Simulation summary

- PaF5 in I4/m: HSE calculated minimum direct band gap 6.61 eV, calculated electronic band gap E_g with SOC included 6.17 eV, calculated min. direct gap (incl. SOC) 6.23 eV
- Cs2TlMoF6 in Fm-3m: HSE calculated minimum direct band gap 3.93 eV
- LiFeInF6 in P42nm: HSE calculated minimum direct band gap 2.81 eV
- C10H10O4 in P21/c: HSE calculated minimum direct band gap 5.46 eV, calculated electronic band gap E_g with SOC included 5.44 eV
- Cu2S in P21: HSE calculated minimum direct band gap 0.78 eV, calculated electronic band gap E_g with SOC included 0.65 eV, calculated min. direct gap (incl. SOC) 0.77 eV [measured: Cu2S (P21/c): band gap = 1.2 eV (indirect); Cu2S (monoclinic low chalcocite, P21/c): smallest direct gap = 1.28 eV (nanostructure, film, UV-visible reflectance)]
- K2BiPuSe4 in P2/m: HSE calculated minimum direct band gap 2.01 eV
- MgNb2O6 in P42/mnm: HSE calculated minimum direct band gap 3.62 eV, calculated electronic band gap E_g with SOC included 3.58 eV [measured: MgNb2O6 (Pbcn): optical gap = 4.2 eV (single crystal, 15 K, optical absorption edge)]
- Ag4Cu6F19 in I23: HSE calculated minimum direct band gap 0.80 eV
- Ba2LaInO5 in Cmc21: HSE calculated minimum direct band gap 4.03 eV, calculated electronic band gap E_g with SOC included 3.82 eV
- PdInIrO6 in P-31c: HSE calculated minimum direct band gap 1.04 eV
- Cs2CdCrCl6 in I4/mmm: HSE calculated minimum direct band gap 2.52 eV
- Na2Li2SeS in P4mm: HSE calculated minimum direct band gap 3.71 eV, calculated electronic band gap E_g with SOC included 3.62 eV
- Sr3Er2UAs6 in C2/m: HSE (remark: 4f levels left out) calculated minimum direct band gap 1.38 eV, calculated electronic band gap E_g with SOC included 1.19 eV, calculated min. direct gap (incl. SOC) 1.22 eV
- KLa(SO4)2·H2O in P3221: HSE calculated minimum direct band gap 7.66 eV, calculated electronic band gap E_g with SOC included 7.58 eV
- LiCeAc2S5 in Cmc21: r²SCAN calculated minimum direct band gap 0.09 eV, calculated electronic band gap E_g with SOC included 0.09 eV
- Zr6SnO2F22 in P63mc: HSE calculated minimum direct band gap 6.22 eV, calculated electronic band gap E_g with SOC included 6.19 eV, calculated min. direct gap (incl. SOC) 6.20 eV